Computed values

Crystal & Space group & System & Theory & Remark & Result & lab value \\
\hline
W2Te3O15 & R-3c, rhombohedral & - & a learned potential, quasi-harmonic to first order, on a structure that the potential relaxed and DFT didn't & - & α_c (300 K, MLIP) 1.6 ×10⁻⁶ K⁻¹ & - \\
radium magnesium fluoride (Ra2MgF6) & Fm-3m, cubic & - & HSE & - & theoretical direct band gap 8.88 eV; mass density 6.75 g/cm^3; energy relative to the most stable decomposition products 60 meV atom⁻¹ & - \\
alpha-SnS & Pnma & - & r²SCAN with independent particles and optB86b-vdW's gap, where absorption reaches 1 per μm & by direct transitions alone, 0.29 eV above the indirect gap & photon energy at which the absorption coefficient reaches 1 μm⁻¹ 1.08 eV & - \\
CaGeP2S6 & P2_1, monoclinic & - & r²SCAN & - & V/N 22.7 Å³ per atom & - \\
CeNiGa & P-62m & - & r²SCAN & - & mass density 8.29 g/cm^3; energy relative to the most stable decomposition products -44 meV atom⁻¹; cohesive energy E_c 4.42 eV per atom; DOS at E_F 0.64 per eV per atom & - \\
CaHg5Zn2 intermetallic & Immm, orthorhombic & - & r²SCAN, from the optical spectrum & - & Drude plasma frequency 5.80 eV & - \\
Nb4CoCu & P4/mcc & - & linear response in r²SCAN & - & λ_e-ph 0.92 & - \\
rubidium terbium fluoride (Rb3TbF6) & I4/m, tetragonal & - & r²SCAN & - & ε_inf 2.01; lowest zone-centre optical mode frequency -59 cm^-1; highest Γ-point phonon frequency including LO–TO splitting 481 cm^-1 & - \\
Li10Sc3TeBr17 & P1, triclinic & - & r²SCAN & - & mass density 3.63 g/cm^3; energy relative to the most stable decomposition products 25 meV atom⁻¹; cohesive energy E_c 3.47 eV per atom & - \\
BiTeCl & P6_3mc, hexagonal & temperature: 300 & Boltzmann equation in PET-MAD (on a structure that the potential relaxed and DFT didn't) & - & average κ_L at 300 K (MLIP, BTE) 2.00 W/mK; maximum directional lattice thermal conductivity κ_lat at T = 300 K (BTE with MLIP force constants) 2.70 W/mK; min. principal κ_L (300 K, BTE, MLIP) 0.50 W/mK; ratio of maximum to minimum directional lattice thermal conductivity at 300 K from the Boltzmann transport equation with a machine learning interatomic potential 5.15; average lattice thermal conductivity without isotope scattering at 300 K from the Boltzmann transport equation with a machine-learned interatomic potential 2.00 W/mK; mean ratio of phonon linewidth to phonon frequency at 300 K from the Boltzmann equation with MLIP force constants 4.9 % & - \\
Li2Tl2SiSe4 & Ibam, orthorhombic & - & r²SCAN+rVV10 & - & net magnetization 0.00 Bohr magnetons per atom & - \\
LiPtBi & F-43m & - & r²SCAN & - & mean absorption cross section per unit volume of a small sphere in water at wavelengths from 700 to 1350 nm 4.4 μm² per μm³; mean absorption cross section per unit volume of a small sphere in water at wavelengths from 400 to 700 nm 38.3 μm² per μm³ & - \\
KNaC6Cl & R3m, rhombohedral & - & r²SCAN+rVV10, from the optical spectrum & - & Drude plasma frequency 4.11 eV & - \\
thallium titanium fluoride (Tl2TiF6) & P-3m1, trigonal & gap: HSE06, wavelength: 225, thickness: 500 & an independent-particle absorption spectrum (r²SCAN+rVV10, shifted to HSE06's gap) & - & theoretical absorption onset offset E_onset − E_g 0.13 eV; spread of the absorption onset energy E_onset between polarisations 0.02 eV; abs. coeff. (225 nm) 13.77 per μm; photovoltaic efficiency limit for an absorber thickness of 500 nm 0.0 %; refractive index n (λ = 225 nm) 1.89; double refraction for 225 nm light 0.272 & - \\
Cs2Li3Br5 & C2/m & - & a symmetry test for polarity (on r²SCAN+rVV10's structure) & - & ideal switching field 0.0 MV/cm & - \\
L12 TiPt3 & - & - & r²SCAN, Reuss's bound at 300 K & - & Reuss bulk modulus K_R at 300 K (r2SCAN) 247.8 GPa & - \\
wurtzite ZnO & P63mc & - & an optimally tuned hybrid (PBE-based) & - & short-range HFX fraction α_SR (tuned) 26.9 %; Wannier spread Ω of the orbital used for tuning 0.99 Å² & - \\
strontium iodide (SrI2) & Pbcn, orthorhombic & temperature: 300 & r²SCAN+rVV10 & - & four-phonon scattering fraction for heat-carrying modes at 300 K from the Boltzmann transport equation with r2SCAN 29 %; phonon MFP at 50% of cumulative κ_L at 300 K from the Boltzmann transport equation with r2SCAN 1.9 nm & - \\
LaNiBN & P4/nmm, tetragonal & - & r²SCAN & - & intraband plasma energy at the r2SCAN level 4.63 eV; line resistivity at 8 nm linewidth and 300 K (square cross-section, r2SCAN) 41.3 micro-ohm cm; phonon-limited resistivity at 77 K from the Ziman formula (r2SCAN) 6.59 micro-ohm cm; temperature coefficient of the phonon-limited resistivity at 300 K in r2SCAN 0.38 % per K; electron mean free time in the Drude model at 300 K 6.0 fs; ratio of the largest to the smallest principal resistivity calculated with r2SCAN 2.99 & - \\
sodium beryllium phosphide (NaBeP) & C2/m, monoclinic & - & HSE & - & E_form -0.43 eV per atom & - \\
Hf3RuRh2 intermetallic & P-3m1, trigonal & - & r²SCAN & - & V/N 17.1 Å³ per atom & - \\
Rb3Lu2(AsO4)3 & C2/c & - & r²SCAN & - & ε_inf 2.85; lowest zone-centre optical mode frequency 36 cm^-1; highest Γ-point phonon frequency including LO–TO splitting 932 cm^-1 & - \\
lanthanum thorium beryllium silicide (La2ThBe3Si3) & P6_3/mcm, hexagonal & - & GGA-PBEsol & - & mass density 5.94 g/cm^3; DOS at E_F 0.61 per eV per atom & - \\
LaAsS & Pnma, orthorhombic & - & r²SCAN+D4 & - & net magnetization 0.00 Bohr magnetons per atom & - \\
AuCu3-type ScIn3 & - & - & r²SCAN & - & V/N 22.6 Å³ per atom & volume = 22.18 Å³/atom (diffraction) \\
HfTiRu2 intermetallic & P4/mmm, tetragonal & - & r²SCAN & - & mass density 11.37 g/cm^3; energy relative to the most stable decomposition products 30 meV atom⁻¹; cohesive energy E_c 6.73 eV per atom; DOS at E_F 0.19 per eV per atom & - \\
CsPb2ClF4 & P4mm, tetragonal & - & r²SCAN+rVV10 & - & lowest zone-centre optical mode frequency 34 cm^-1; highest Γ-point phonon frequency including LO–TO splitting 344 cm^-1; average frequency ω_avg of the polar lattice vibrations 65 cm^-1 & - \\
BiMgO(BO3) & Pnma, orthorhombic & - & HSE & - & theoretical direct band gap 4.54 eV; theoretical E_gap with SO coupling 4.12 eV & - \\
LiCuTe & P4/nmm & - & HSE & - & theoretical direct band gap 2.32 eV & - \\
barium niobium oxide (BaNb2O6) & P-3, trigonal & - & PBEsol, at 300 K with vibrations & - & atomic volume at 300 K with phonon contributions (PBEsol) 15.49 Å³ per atom & BaNb2O6 (P21/c): volume = 13.86 Å³/atom (diffraction) \\
Sr2GaGeP & P21/m & - & HSE & - & theoretical direct band gap 0.88 eV & - \\
Co2NiP6 & P21/c & - & HSE & - & theoretical energy gap 0.00 eV & - \\